Compound & Symmetry & measured & Theory & Elastic constant C33 [GPa] & Elastic constant C44 [GPa] & Elastic constant C66 [GPa] \\
\hline
ZrSi2 & Cmcm & - & LAK & 299 & 108 & 114 \\
AlB2-type CrB₂ & - & C33 = 343.3 GPa (single crystal, 300 K, rectangular parallelepiped resonance), C44 = 143.1 GPa (single crystal, 300 K, rectangular parallelepiped resonance), C66 = 233.2 GPa (single crystal, 300 K, rectangular parallelepiped resonance) & PBE0 & 400 & 172 & 275 \\
C14 TiCr₂ & P6₃/mmc, No. 194 & - & LDA & 324 & 56.3 & 92.5 \\
cubic SrF₂ & - & C44 = 31.7 GPa (cubic, single crystal, 298 K) & AM05 & 121 & 31.1 & 31.1 \\